compound  symmetry  expt.  theory  result
NV⁻ colour centre in diamond with strain components (+1.5%, +1.5%, +1.5%)  -  -  PBE spin-spin tensor  D value 2834 MHz
TlCuS  No. 129  formation enthalpy -88.31 kJ/mol (298 K, EMF of cells with a Cu+ solid electrolyte)  r2SCAN+rVV10  formation energy per atom -0.34 eV per atom